Computed values

Q: What does HSEsol give for AlGaSc2O6 in R3 ((0001) biaxial strain, ε∥ = +3%, ε⊥ = 0)?
A: The calculated smallest direct gap is 6.015 eV.

Task: estimate the Tersoff (force field) result for GeSi3 in P3m1 (P = 2 GPa) (remark: without LO-TO splitting).
Answer: highest zone-center phonon frequency 533 cm-1
In experiments on Si0.75Ge0.25 (diamond-type random alloy, Fd-3m), the highest zone-centre phonon is 502 cm⁻¹ (film, 300 K, Raman scattering).

Q: What does DFT-r2SCAN give for SiGe in Pmma?
A: The formation energy is 0.01 eV/atom.

Q: What does DFT-PBE give for GeZnTe2 in R-3m?
A: The volume is 25.4 Å³/atom.

Q: What does TASK give for ZnHgSe2 in P3m1?
A: The hole mass (harmonic mean over directions) is 0.259 m_e.

Q: What does DFT-r2SCAN give for ilmenite-type cobalt titanium trioxide?
A: The largest spin moment on one atom is 2.670 μB.
In experiments on it, the ordered moment is 3.08 μB (ilmenite, for Co, 1.5 K, neutron powder diffraction).

Q: What does SevenNet-0 (machine-learned potential) give for Sn2Ni2CuAg3 in P-4m2?
A: The shear modulus (Hill average) is 14.59 GPa, the Young's modulus (Hill average) is 41.80 GPa, the elastic constant C11 is 123.3 GPa, the elastic constant C12 is 92.55 GPa, the elastic constant C13 is 94.05 GPa and the elastic constant C33 is 117.8 GPa.

Task: estimate the DFT-PBEsol result for Al4InP2As3 in R3m (uniaxial strain ∥ [0001]: +2%).
Answer: mean transverse strain -0.424 %

Q: What does DFT-PBEsol give for ZnMgO2 in Cm (under biaxial strain of +0.75% in the (001) plane)?
A: The energy relative to the unstrained cell is 0.664 meV/atom and the mean in-plane stress, positive in tension is 1.314 GPa.

Task: estimate the DFT-PBEsol result for Ge2ZrSiO6 in Pmm2.
Answer: mean electron effective mass 0.38 m_e

Task: estimate the DFT-r2SCAN result for VTi3Si8 in Cm.
Answer: density of states within about 0.4 eV of the Fermi level 0.331 states/eV per atom

Task: estimate the DFT-r2SCAN result for Ga2Th in P6/mmm (under biaxial strain of +0.75% in the (0001) plane).
Answer: density of states within about 0.2 eV of the Fermi level 0.232 states/eV per atom, mean Fermi velocity 4.715 10⁵ m/s, energy relative to the unstrained cell 1.314 meV/atom and mean in-plane stress, positive in tension 1.337 GPa